Formula; Symmetry; Case; Functional; Remark; ω_max(Γ) [cm⁻¹]; lab value
monoclinic AuInTe4; C2/m, No. 12; -; SevenNet-0 (machine-learned potential); without LO-TO splitting; 154; -
tetragonal YTaO4; I41/amd, No. 141; -; PET-MAD-S 1.6+D3(BJ) (machine-learned potential); without LO-TO splitting; 929; YTaO4 (M fergusonite (monoclinic)): highest zone-centre phonon 825 cm⁻¹ (Raman-active modes only, Raman spectroscopy)
hexagonal WSSe; P-6m2, No. 187; -; r2SCAN+D3(BJ); without LO-TO splitting; 431; WSSe (Janus 2H-type monolayer, P3m1): highest zone-centre phonon 420 cm⁻¹ (monolayer, 298 K, Raman)
trigonal Si6GeC5; P31m, No. 157; under +3% shear between [1-100] and [0001]; PBEsol; without LO-TO splitting; 807; -
orthorhombic BeZn2O3; Imm2, No. 44; -; PBEsol; without LO-TO splitting; 738; -
tetragonal IrPt2Pd; P4/mmm, No. 123; at the lattice parameters of CoPt2Pd; r2SCAN; without LO-TO splitting; 222; -
ZrO2; Pca21; +1% biaxial strain in the (010) plane; r2SCAN; without LO-TO splitting; 722; unstrained ZrO2 (monoclinic, P21/c): highest zone-centre phonon 757 cm⁻¹ (highest Raman-active mode, Raman spectroscopy)
beta-PbO; -; +1% biaxial strain parallel to (100); optB86b-vdW; without LO-TO splitting; 411; -